InSb-I
functional: DFT-PBE
bulk modulus B: 37 GPa
experiment: bulk modulus 46.6 GPa (300 K, from measured elastic constants)

hexagonal Bi2Ge3O9 in P63/m
functional: HSE06+D3, on the crystal relaxed again in that
bulk modulus B: 53 GPa

hexagonal Ta4AlC3 in P63/mmc
functional: r2SCAN+rVV10
bulk modulus B: 255 GPa
experiment: bulk modulus 260 GPa

CoSb3 skutterudite
functional: DFT (LDA)
bulk modulus B: 103 GPa
experiment: bulk modulus 95 GPa (skutterudite (CoAs3 type), powder, high-pressure XRD)

cubic CaF2
functional: DFT-PBE
bulk modulus B: 78 GPa
experiment: bulk modulus 84 GPa

gillespite I (BaFeSi4O10)
functional: RPBE
bulk modulus B: 74 GPa
experiment: bulk modulus 62 GPa (gillespite I (tetragonal), single crystal, isothermal, static compression)

α-Ti in P63/mmc
functional: BLYP
bulk modulus B: 106 GPa
experiment: bulk modulus 114 GPa (hcp alpha phase, compression experiment)

rutile ZnF2 in P42/mnm
functional: BLYP
bulk modulus B: 90 GPa
experiment: bulk modulus 105.2 GPa (adiabatic)

szomolnokite (FeSO4·H2O)
functional: vdW-DF-cx, Reuss's bound, as under hydrostatic pressure
bulk modulus B: 47 GPa
experiment: bulk modulus 45.2 GPa (high-pressure XRD)

CuSe3Br in Pmna
functional: PBE0
bulk modulus B: 18 GPa

Hf2SnC MAX phase
functional: DFT-PBE
bulk modulus B: 137 GPa
experiment: bulk modulus 169 GPa (MAX phase)

orthorhombic perovskite LaGaO3
functional: rVV10
bulk modulus B: 154 GPa
experiment: bulk modulus 172 GPa (isothermal equation of state from diffraction to 2.2 GPa)

orthorhombic perovskite NaMnF3
functional: PBE+D3
bulk modulus B: 63 GPa

ilmenite-type MgSiO3
functional: r2SCAN+rVV10
bulk modulus B: 216 GPa
experiment: bulk modulus 212 GPa (ilmenite, 300 K)

elpasolite Cs2AgBiBr6
functional: MS2
bulk modulus B: 24 GPa
experiment: bulk modulus 27.3 GPa

rutile-type CoF2
functional: DFT (r2SCAN)
bulk modulus B: 117 GPa
experiment: bulk modulus 108.7 GPa

cubic perovskite KMnF3 in Pm-3m
functional: vdW-DF3-opt2
bulk modulus B: 69 GPa
experiment: bulk modulus 64.89 GPa (cubic perovskite, 298 K, adiabatic, from single-crystal elastic constants, ultrasonic pulse)

strontianite (SrCO3) in Pnma
functional: RPBE
bulk modulus B: 49 GPa
experiment: bulk modulus 59 GPa (strontianite (aragonite type), single crystal, 298 K, adiabatic, aggregate from single-crystal stiffnesses, Brillouin spectroscopy)

monoclinic NaVSi2O6 in C2/c
functional: DFT (r2SCAN)
bulk modulus B: 125 GPa
experiment: bulk modulus 114.7 GPa (single crystal, single-crystal XRD in diamond-anvil cell to 11 GPa)

orthorhombic CaGeO3 perovskite
functional: r2SCAN+D4
bulk modulus B: 203 GPa
experiment: bulk modulus 194 GPa (GdFeO3-type perovskite, isothermal, from high-pressure compression)

ReO3-type ScF3
functional: rev-vdW-DF2
bulk modulus B: 93 GPa
experiment: bulk modulus 60 GPa (powder, high-pressure diffraction in silicone oil)

antifluorite Mg2Si
functional: DFT-PBE
bulk modulus B: 54 GPa
experiment: bulk modulus 57 GPa

orthorhombic BaMgF4 in Cmc21, r²SCAN-relaxed geometry
functional: AFQMC, under hydrostatic pressure
remark: in a supercell of 12 atoms, carried to the infinite crystal by the RPA
bulk modulus B: 57 GPa
experiment: bulk modulus 60.65 GPa (orthorhombic, 293 K, adiabatic, Hill average of single-crystal constants, ultrasonic pulse)

rhombohedral BiFeO3 in R3c
functional: LAK
bulk modulus B: 91 GPa
experiment: bulk modulus 100 GPa (powder, synchrotron XRD in a diamond anvil cell at room temperature)